Computed values

Pb3GeSSe3 (Cm) was studied in GGA-PBEsol, where its volume equals 26 Å³/atom. ordered In2S0.5Se2.5 (C2/m) was studied in optB88-vdW, where its calculated band gap Eg equals 0.0 eV. Within r²SCAN, lead thiosilicate (Ama2) is found to have a volume of 25 Å³/atom. When Pb2SiS4 (P21/c) is measured, the volume is 24.43 Å³/atom (diffraction). Within HSE, B3PAsSb (Imm2) is found to have a calculated minimum direct energy gap of 1.233 eV. Within GGA-PBEsol, KTl3F4 (Pm) is found to have an electron effective mass m* of 0.59 m₀. Within HSE, BaHfAs2O8 (C2/m) is found to have a calculated minimum direct energy gap of 6.216 eV. Within v2-sregTM, TaZr2SiC4 (P3m1) (external pressure of 4.5 GPa) is found to have a D(E) averaged from about 0.2 eV below to about 0.2 eV above EF of 0.442 states/eV per atom. HfSn3O8 (P2) was studied in GGA-PBEsol, where its ΔHf equals -2.2 eV atom⁻¹. Sc3Pt2Al (Immm) was studied in MACE-MPA-0 (machine-learned potential), where its softest optical mode frequency at q = 0 (negative if unstable) equals 53.46 cm⁻¹. Within PBEsol+DMFT, Ti2AgZnGa2 (P-6m2) (at 12 GPa) is found to have a highest long-lived on-site d-electron moment in the paramagnetic (PM) phase of 0.228 Bohr magnetons, a maximum short-time (τ = 0) d-shell moment of 1.683 Bohr magnetons and a QP mass enhancement of 1.233. Within HSE, Mg3Sc3Zn2Al (P-62m) is found to have a ΔHf of -0.2 eV atom⁻¹. L12 VPt3 (ε_[001] = +1.5%, uniaxial) was studied in r²SCAN (remark: without LO-TO splitting), where its top zone-centre optical mode equals 186 cm⁻¹. CsK2OI (P4/mmm) was studied in TM, where its ΔHf equals -1.3 eV atom⁻¹. Within LDA, ZrPtO4 (I4_1md) (at the lattice parameters of TiPtO4) is found to have a calculated band gap Eg of 1.3 eV. Within LDA, SiAsS (P-1) (ε_[100] = +2.4%, uniaxial) (remark: doubtful: it relaxed to a cell whose proportions differ from the given one's by over 8%) is found to have a calculated band gap Eg of 1.2 eV. Ba2YO4 (I4/mmm) was studied in HSE, where its ΔHf equals -2.6 eV atom⁻¹.